DFT results

Formula; Space group; Case; Theory; Remark; Result; experiment
Pb3Mn2Ge4O14; P321; -; r2SCAN; -; theoretical gap between occupied and unoccupied bands at the sampled k-points (may overestimate the band gap, reported as 0 below 0.1 eV) 0.68 eV; -
Cu5FBr4; I4/mmm; at 9 GPa; rVV10; -; average DOS within approximately ±0.2 eV of the Fermi level 0.082 states/eV per atom; -
LaYAl2O6; R32; -; RPBE; -; theoretical VBM–CBM gap 4.8 eV; -
Pt2Ru3; I4/mmm; -; SevenNet-0 (machine-learned potential); -; "C11 422.5 GPa; C12 139.8 GPa; C13 215.6 GPa; C33 294.3 GPa; C44 -10.74 GPa"; -
IrCo3Si4; R3; -; MACE-MPA-0 (machine-learned potential); -; volume 11 Å³ per atom; -
PdCuSn8; C222; on the lattice of PdAuSn8; PBEsol; -; average DOS within approximately ±0.2 eV of the Fermi level 0.405 states/eV per atom; -
InBN2; P-4m2; -; PET-OMat-S (machine-learned potential); -; bulk elastic modulus 199 GPa; -
Sc2In2Al3N7; Cm; -; PBEsol; -; "shortest In nearest-neighbour distance 2.206 Å; maximum distance from In to its first-shell neighbors 2.353 Å"; -
Sn2STe; P4/mmm; -; PBE; -; "length of lattice vector a 4.349 Å; cell parameter along the c axis 6.192 Å; calculated density 5.630 g/cm^3; nearest-neighbor distance averaged over all atoms 3.075 Å; shortest S nearest-neighbour distance 3.075 Å; maximum distance from S to its first-shell neighbors 3.096 Å"; -
TaNbN2; P-6m2; -; PBEsol; -; volume 11 Å³ per atom; -
SrZrZn4Sb4; P2/m; +3% biaxial strain in the (001) plane; PET-OMat-S (machine-learned potential); -; "strain-induced change in total energy 5.673 meV atom⁻¹; mean in-plane stress (negative in compression) 1.307 GPa"; -
AuAlSb4O12; P2/m; -1.6% biaxial strain in the (010) plane; AM05; doubtful; average DOS within approximately ±0.4 eV of the Fermi level 0.098 states/eV per atom; -
zirconium dibromide (ZrBr2); -; nanosheet; r2SCAN; -; valence band maximum below the vacuum level 4.5 eV; -
ordered Ge0.25Si0.75O2; R3m; -; rigid-ion Morse (force field); -; volume 18 Å³ per atom; -
ZrTi2SiO8; P-1; -; PBE; -; volume 11 Å³ per atom; -
diamond cubic silicon; -; -; GFN1-xTB (tight binding); -; volume 22 Å³ per atom; volume 20.02 Å³/atom (298 K, diffraction)
Mg2GaAl3O8; C2/m; -2.4% biaxial strain in the (100) plane, other dimensions held; PBE; -; theoretical minimum direct band gap 4.201 eV; -
KI; Pm-3m; +1.6% biaxial strain in the (110) plane; rSCAN; -; theoretical minimum direct band gap 4.292 eV; unstrained KI (rocksalt, Fm-3m): band gap 6.2 eV
ZrNiAl; P-62m; -1% biaxial strain in the (11-20) plane; PET-MAD-S 1.6 (machine-learned potential); -; "strain-induced change in total energy 2.218 meV atom⁻¹; mean in-plane stress (negative in compression) -2.232 GPa"; -
Sn4CGe3; Amm2; -; PBEsol; -; "calculated density 5.838 g/cm^3; nearest-neighbor distance averaged over all atoms 2.429 Å; length of lattice vector a 4.125 Å; b-axis lattice constant 8.295 Å; cell parameter along the c axis 11.71 Å; mean first-shell distance at the Sn site 2.446 Å"; -
ordered Cd0.25Hg0.75Te; Cm; -; Stillinger-Weber (force field); -; volume 34 Å³ per atom; -
LaSb5O12; R-3m; +2.4% biaxial strain in the (0001) plane; PW91; doubtful; m_e* 1.07 m_0; -
TaMo5; P2/m; +3% uniaxial strain along [010]; LDA; -; volume 15 Å³ per atom; -
MnCoPd3Ni3; Pmm2; -; SevenNet-l3i5 (machine-learned potential); -; volume 13 Å³ per atom; -
InNbC2; P6_3mc; -; PBEsol; doubtful; volume 15 Å³ per atom; -
GeSe2; P-3m1; -; LDA; -; "average DOS within approximately ±0.2 eV of the Fermi level 0.320 states/eV per atom; mean Fermi speed 3.649 10⁵ m/s; G_VRH 16.58 GPa; E_VRH 43.91 GPa; C11 113.1 GPa; C12 42.37 GPa"; GeSe2 (amorphous): shear modulus 10 GPa, Young's modulus 27.5 GPa
rhenium ditelluride (ReTe2); -; nanosheet, on the lattice of WTe2; PBE; -; "nearest-neighbor distance averaged over all atoms 2.699 Å; thickness between the outermost atoms 3.502 Å; mean distance d_avg of the 6 nearest atoms from the Re site 2.699 Å"; -
SbTe4; P4/mcc; -; PBE; -; volume 34 Å³ per atom; -
Cu2AlSn; P-6m2; on the lattice of Au2AlSn; PBEsol; -; mean Fermi speed 10.32 10⁵ m/s; -
TiVSi4; F222; -1.2% biaxial strain in the (100) plane; PET-OMat-S (machine-learned potential); -; volume 13 Å³ per atom; -
SnSi7C8; P3m1; +1.2% biaxial strain in the (0001) plane; r2SCAN+SOC; -; m_e* 0.39 m_0; -
tin (Sn); P6_3/mmc; -; WC; -; volume 35 Å³ per atom; Sn (I41/amd): volume 27.05 Å³/atom (diffraction)